Simulation summary

compound & symmetry & system & method & remark & E_f [eV atom⁻¹] & experiment \\
\hline
CsIO3 & R3m & - & DFT-PBEsol & - & -1.03 & CsIO3 (phase not stated): formation enthalpy = -526.3 kJ/mol (298 K) \\
orthorhombic LaNi & Cmcm & - & vdW-DF-cx & - & -0.32 & formation enthalpy = -49.6 kJ/mol, or -0.257 eV/atom (CrB type) \\
otavite (CdCO3) & R-3c & - & DFT-PBE & - & -1.35 & formation enthalpy = -754 kJ/mol (trigonal) \\
D019 Al3Y & P6_3/mmc & on the r2SCAN structure & RPA & - & -0.48 & formation enthalpy = -186 kJ/mol (give or take 0.019, at 298 K, by high-temperature Calvet calorimetry) \\
C14 Laves phase Fe2Nb & P6_3/mmc & - & r²SCANh & - & 0.02 & formation enthalpy = -40.8 kJ/mol (C14 Laves (MgZn2 type), drop solution calorimetry) \\
cubic EuRu4Sb12 & Im-3 & - & r²SCAN0 & - & -0.51 & - \\
vacancy-ordered double perovskite Br6Cs2Te & - & - & revPBE+D3 & - & -1.14 & - \\
hexagonal Bi2Ge3O9 & P6_3/m & - & optB86b-vdW & - & -1.62 & - \\
triclinic CuSO4·5H2O & P-1 & - & r²SCAN+D4 & - & -1.13 & formation enthalpy = -2279.6 kJ/mol for CuSO4(H2O)5 (chalcanthite, 298.15 K) \\
D023 ZrAl3 & I4/mmm & - & PBE0 & - & -0.58 & formation enthalpy = -196 kJ/mol (Knudsen effusion) \\
tetragonal PtS & - & - & r²SCAN+D4 & - & -0.55 & formation enthalpy = -81.6 kJ/mol (cooperite) \\
EuO & Fm-3m & - & DFT-HSE06 & - & -2.74 & formation enthalpy = -587.4 kJ/mol, or -3.044 eV/atom (rock-salt, 298 K) \\
FeNdO3 perovskite & - & - & r²SCANh & - & -2.84 & formation enthalpy = -1360 kJ/mol (compiled experimental thermochemistry) \\
EuAuSb & P63/mmc & - & r²SCAN, corrected for spin-orbit coupling & - & -1.00 & - \\
VAu2 & Cmcm & - & revPBE & - & -0.05 & - \\
ZrAu2 & I4/mmm & - & DFT-r2SCAN & - & -0.63 & - \\
hexagonal Ce7Ni3 & P6_3mc & - & DFT (LDA) & it relaxed far from the starting structure & -0.10 & - \\
1T-S2Ti & P-3m1 & - & DFT (LDA) & - & -1.39 & formation enthalpy = -407.1 kJ/mol (hexagonal, 298 K) \\
antifluorite Li2S & Fm-3m & - & optB86b-vdW & - & -1.42 & formation enthalpy = -441.4 kJ/mol (298.15 K) \\
cubic Fe2SnV & Fm-3m & - & BEEF-vdW, with its ensemble's spread & - & 0.00 & - \\
monoclinic Cl4Zr & P2/c & - & DFT-r2SCAN & - & -2.10 & formation enthalpy = -980.5 kJ/mol (single crystal, 298 K) \\
Cd4P2I3 & Pbca & - & r²SCAN+D3 & - & -0.45 & - \\
orthorhombic Cl2Cr & Pnnm & - & HSEsol & - & -1.47 & formation enthalpy = -94.56 kcal/mol (298 K) \\
tetragonal Br2CuO2Sr2 & I4/mmm & - & PBE0 & - & -2.09 & - \\